{"formula": "GaAl3N3P", "sg": "Amm2", "case": "at 5 GPa", "xc": "DFT-PBEsol", "V/N [A^3/atom]": 12.4}
{"formula": "rutile-type O2Zr", "case": "at a pressure of 4 GPa", "observed": "O2Zr (P21/c) at ambient pressure: volume 11.74 Å³/atom (diffraction)", "xc": "DFT-r2SCAN", "V/N [A^3/atom]": 12.7}
{"formula": "ordered Hg0.2Zn0.8S0.8Te0.2", "sg": "R3m", "xc": "DFT-HSE06", "V/N [A^3/atom]": 22.8}
{"formula": "body-centered cubic Nb", "case": "(001)-plane biaxial strain: -1%", "observed": "unstrained Nb (Im-3m): volume 18.07 Å³/atom (diffraction)", "xc": "SevenNet-0 (machine-learned potential)", "V/N [A^3/atom]": 18.2}
{"formula": "intermetallic Pt2AgAu", "sg": "P2/m", "xc": "DFT-r2SCAN", "V/N [A^3/atom]": 16.1}
{"formula": "HgMg2STe2", "sg": "Imm2", "xc": "mBEEF", "V/N [A^3/atom]": 30.5}
{"formula": "scandium hafnium phosphide ScHfP2", "sg": "R-3m", "xc": "DFT (LDA)", "V/N [A^3/atom]": 17.3}
{"formula": "Bi2GeO5", "sg": "Cmc21", "case": "(100)-plane biaxial strain: +1.5%", "observed": "unstrained Bi2GeO5 (Cmc21): volume 14.46 Å³/atom (diffraction)", "xc": "DFT-r2SCAN", "V/N [A^3/atom]": 14.9}
{"formula": "ordered In0.5Al0.5P", "sg": "I-42d", "case": "(001)-plane biaxial strain: -1.5%", "xc": "DFT-HSE06", "V/N [A^3/atom]": 22.5}
{"formula": "intermetallic FeCd2Ag", "sg": "P4/mmm", "case": "(001)-plane biaxial strain: +2%", "xc": "DFT-r2SCAN", "V/N [A^3/atom]": 17.5}
{"formula": "barium mercury fluoride BaHgF4", "sg": "P4/mmm", "xc": "DFT (LDA)", "V/N [A^3/atom]": 16.0}
{"formula": "indium tin antimonide InSnSb", "sg": "P3m1", "case": "-0.75% [0001] uniaxial strain", "xc": "SevenNet-0 (machine-learned potential)", "V/N [A^3/atom]": 30.4}
{"formula": "HfPdAgAl", "sg": "F-43m", "xc": "DFT-PBEsol", "V/N [A^3/atom]": 16.6}
{"formula": "GaAl4PAs4", "sg": "Imm2", "case": "at 3 GPa", "xc": "GFN1-xTB (tight binding)", "V/N [A^3/atom]": 21.0}
{"formula": "K4O6SSe", "sg": "P3m1", "xc": "SevenNet-0 (machine-learned potential)", "V/N [A^3/atom]": 19.6}
{"formula": "beryllium cadmium telluride Be4CdTe5", "sg": "I-4m2", "xc": "DFT (LDA)", "V/N [A^3/atom]": 23.5}